DFT results

## Pt5Al intermetallic [Cmmm, #65]
PET-OMAD-S (machine-learned potential) results
Hill-averaged shear modulus GH: 74.88 GPa
Hill-averaged Young's modulus: 204.0 GPa
ν_VRH: 0.362
longitudinal acoustic velocity (polycrystalline average): 4.286 km/s
transverse wave speed cT in a polycrystalline solid: 1.992 km/s
Debye temperature from elastic constants: 272.6 K

## ordered Ga0.5Al0.5N [Pmmn, #59], +1.5% shear strain between [010] and [001]
DFT (LDA) results
calculated E_gap: 1.99 eV

## Mg2SnS3O [Cm, #8]
r2SCAN+D3(BJ) results
remark: doubtful
mean high-frequency relative permittivity: 4.917
long-wavelength refractive index n∞ averaged over polarisation directions: 2.217

## ordered ZnSe0.25S0.5Te0.25 [I-4, #82]
DFT-HSE06 results
calculated E_gap: 2.56 eV

## ZrPd3Au2 intermetallic [Cmmm, #65], -2% biaxial strain in the (001) plane
EAM (force field) results
strain-induced change in total energy: 2.658 meV atom⁻¹
average in-plane stress (tensile positive): -1.430 GPa

## AlN (aluminium nitride) [R3m, #160], at 7.5 GPa
PET-MAD-S 1.6 (machine-learned potential) results
lattice thermal conductivity at 300 K, averaged over x, y and z: 250.1 W/m-K
κL (⊥ c, 300 K): 276.7 W/m-K
mean phonon thermal conductivity κph at 300 K, excluding phonon-isotope scattering: 250.4 W/m-K
lab value: AlN (P63mc) at ambient pressure: thermal conductivity = 285 W/(m K) (295 K), thermal conductivity = 260 W/(m K) (substrate ceramic)

## CoB (cobalt monoboride) [I41/amd, #141]
DFT (LDA) results
mean density of states in a window of roughly ±0.2 eV centred on EF: 0.678 states/eV per atom
total energy with respect to the Cmcm structure: 25.92 meV atom⁻¹

## ordered In0.75Al0.25As0.5Sb0.5 [P3m1, #156], -1% uniaxial strain along [0001]
DFT-r2SCAN results
lowest ω_opt(Γ) (< 0 if imaginary): 27.76 cm^-1

## Ti2CGe MAX phase [P63/mmc, #194]
DFT-PBEsol results
mean density of states in a window of roughly ±0.2 eV centred on EF: 0.390 states/eV per atom

## Zr2Co2Ni intermetallic [Immm, #71]
DFT-HSE06 results
remark: doubtful: it relaxed to a cell whose proportions differ from the given one's by over 8%
lowest ω_opt(Γ) (< 0 if imaginary): 118.2 cm^-1

## SbAlB2P4 [Pm, #6], on the lattice of GaAlB2P4
HSE12s results
calculated E_gap: 0.00 eV

## ZrSi2C3 [I-4m2, #119]
DFT-PBEsol results
remark: doubtful: the gap is so narrow that the bands may be inverted
conduction-band effective mass: 0.27 m₀

## gallium aluminum antimonide GaAl2Sb3 [P3m1, #156], at 8 GPa
DFT-PBEsol results
lowest ω_opt(Γ) (< 0 if imaginary): 29.78 cm^-1
lattice thermal conductivity at 300 K, averaged over x, y and z: 13.79 W/m-K
κL (⊥ c, 300 K): 14.15 W/m-K
lattice contribution to the c-axis thermal conductivity at 300 K: 13.08 W/m-K
mean phonon thermal conductivity κph at 300 K, excluding phonon-isotope scattering: 13.98 W/m-K

## β-selenious anhydride, +1.6% biaxial strain in the (001) plane, other dimensions held
HSE06+D3(BJ) results
calculated smallest direct gap: 5.425 eV
strain-induced change in total energy: 2.314 meV atom⁻¹
average in-plane stress (tensile positive): 1.582 GPa

## platinum nickel oxide PtNi3O6 [R3, #146], +2% biaxial strain in the (0001) plane
DFT-HSE06 results
average volume per atom: 9.9 Å^3/atom

## ordered CdS0.5Se0.25Te0.25 [Cm, #8]
TPSSh results
calculated E_gap: 1.29 eV